We ran PBEsol on cubic Bi₂Hg₃ (Pn3̄m, no. 224) and found that its density is 10.13 g/cm³, its mean distance to the nearest neighbour is 3.006 Å, its lattice constant a is 6.941 Å and its mean distance from the Hg site to its 4 nearest neighbours is 3.006 Å. We ran PBE on rhombohedral Bi₂Mo₃Zr₃ (R32, no. 155) (-2% (0001) biaxial strain) and found that its energy relative to the unstrained cell is 9.561 meV/atom and its mean in-plane stress, positive in tension is -4.025 GPa. When trigonal AlBN₂ (P3m1, no. 156) is calculated with GW (G0W0 from PBE), the computed smallest direct gap is 6.461 eV. We ran PBE on Ta8Nb2Si5 (C2/m) (remark: doubtful: it includes the strain energy of another functional's geometry) and found that its formation energy is -0.01 eV/atom. When rhombohedral Al₂O₆PbZr (R32, no. 155) is calculated with PBE, the electron effective mass is 1.37 m_e. We ran PBE+D3(BJ) on hexagonal MoS₄Ta (P6̄m2, no. 187) and found that its bulk modulus is 60 GPa. In the lab, LaS (Fm-3m) at ambient pressure shows a volume of 25.08 Å³/atom (diffraction). When rock-salt LaS (Fm-3m) (at 1.5 GPa) is calculated with rSCAN, the volume is 25.0 Å³/atom. We ran PBE on an ultrathin sheet of InS₃Sb (at the lattice parameters of BiSbS₃) and found that its computed smallest direct gap is 1.389 eV. We ran r2SCANh on trigonal IPZn₂ (P3m1, no. 156) and found that its computed band gap is 1.79 eV. We ran PBEsol on trigonal Ge₇Pb (P3m1, no. 156) ([11̄00] axis strained uniaxially by +3.6%) and found that its density of states within about 0.2 eV of the Fermi level is 0.150 states/eV per atom. We ran PBE+D3(BJ) on 1T-tin diselenide (sheared by +3% between the [11̄00] and [112̄0] axes) and found that its energy relative to the unstrained cell is 2.686 meV/atom and its shear stress is 1.117 GPa. When magnesite (magnesium carbonate) (R3̄c, no. 167) is calculated with RPBE, the lowest optical phonon at the zone centre (negative if imaginary) is 188.0 cm⁻¹. When rhombohedral AsIn₅P₄ (R3m, no. 160) (sheared by +6.75% between the [0001] and [11̄00] axes) is calculated with GFN1-xTB (tight binding), the energy relative to the unstrained cell is 7.256 meV/atom and the shear stress is 1.278 GPa. When B2NP (P-4m2) is calculated with PBEsol, the hole mass (harmonic mean over directions) is 0.264 m_e, the shear modulus (Hill average) is 213.2 GPa, the Young's modulus (Hill average) is 487.4 GPa, the elastic constant C11 is 509.3 GPa and the elastic constant C12 is 37.79 GPa. In the lab, BaSrTi2O6 (alloy, Pm-3m) shows a smallest direct gap of 3.96 eV (film, optical transmittance). When tetragonal BST50 (BaSrTi₂O₆) (I4mm, no. 107) is calculated with r²SCAN, the computed smallest direct gap is 2.381 eV. We ran r2SCAN+SOC on CsCl-type RuTi and found that its elastic constant C44 is 92.01 GPa, its Poisson's ratio (Hill average) is 0.282, its longitudinal speed of sound in a polycrystal is 6.693 km/s, its transverse speed of sound in a polycrystal is 3.686 km/s and its elastic Debye temperature is 502.4 K. In the lab, unstrained Te (P3121) shows a hole mass of 0.19 m_e. We ran r²SCAN on trigonal Te (P3121) (-1% biaxial strain in the (0001) plane) and found that its hole mass (harmonic mean over directions) is 0.208 m_e, its energy relative to the unstrained cell is 0.382 meV/atom and its mean in-plane stress, positive in tension is -0.170 GPa. In experiments on AsSiTa (P4/nmm), the highest zone-centre phonon is 420 cm⁻¹ (nanostructure, Raman). When tetragonal AsSiTa (P4/nmm, no. 129) is calculated with BLYP (remark: without LO-TO splitting), the highest zone-center phonon is 357 cm-1. When trigonal GeNbO₆Zr (P3m1, no. 156) is calculated with PBE, the density of states within about 0.2 eV of the Fermi level is 0.312 states/eV per atom. Experiment gives YNbO4 (C2/c) a volume of 12.36 Å³/atom (diffraction). When monoclinic yttrium niobate (YNbO₄) (P2₁/c, no. 14) is calculated with PET-OMAD-S (machine-learned potential), the volume is 13.0 Å³/atom. When hexagonal GaIn₂O₆Sc (P6̄m2, no. 187) (at a pressure of 8 GPa) is calculated with LDA, the computed smallest direct gap is 2.011 eV. When tetragonal Al₂BiLaO₆ (P4/nbm, no. 125) is calculated with LAK (remark: doubtful: it includes the strain energy of another functional's geometry), the energy relative to the I-42m order is 3.102 meV/atom. We ran RPBE on tetragonal IrMnPb₂Y₂ (P4̄m2, no. 115) (at the lattice parameters of Y₂MnCoPb₂) and found that its density of states at the Fermi level is 0.685 states/eV per atom, its spin polarisation near the Fermi level is 59.10 % and its largest spin moment on one atom is 3.779 μB. We ran PBEsol on monoclinic Pb₇SeTe₆ (C2/m, no. 12) (-0.8% (001) biaxial strain) and found that its lattice constant a is 19.55 Å, its lattice constant b is 4.486 Å, its lattice constant c is 11.15 Å, its density is 8.408 g/cm³, its mean distance to the nearest neighbour is 3.149 Å and its shortest distance from Pb to its first shell of neighbours is 3.075 Å. When monoclinic MnTe₂Zn (Cm, no. 8) is calculated with MACE-MPA-0 (machine-learned potential), the formation energy is -0.32 eV/atom. When orthorhombic Al₂As₃In₂P (Pmm2, no. 25) (at the lattice parameters of In₂Al₂PSb₃) is calculated with PBEsol, the bulk modulus is 27 GPa. When Rb2Ca2FeO4 (C2/m) is calculated with PBE+U, the magnetic moment is 0.44 μB/atom. When α-germanium telluride (R3m, no. 160) (+1.5% strain along [112̄0], no Poisson relaxation) is calculated with PBEsol, the mean distance to the nearest neighbour is 2.835 Å, the shortest distance from Ge to its first shell of neighbours is 2.835 Å and the longest distance from Ge to its first shell of neighbours is 3.151 Å. We ran WC on Ta3Nb3Pb2 (R32) (+2.4% biaxial strain in the (0001) plane) and found that its density of states within about 0.2 eV of the Fermi level is 0.955 states/eV per atom. We ran PBE on a sheet of HfTaTe4 (+2% biaxial strain in its plane) and found that its density of states within about 0.2 eV of the Fermi level is 0.514 states/eV per atom, its energy relative to the unstrained cell is 6.099 meV/atom and its mean in-plane stress, positive in tension is 1.253 N/m. Experiment gives unstrained BN (phase not stated) a static permittivity of 4.2 (ceramic, 298 K, at 1 MHz). When w-BN (P63mc) (+2% biaxial strain in the (11-20) plane) is calculated with PBEsol, the static dielectric constant is 7.0. We ran CHGNet 0.3.0 (machine-learned potential) on rhombohedral CuO₂Ti (R3̄m, no. 166) and found that its volume is 11.6 Å³/atom.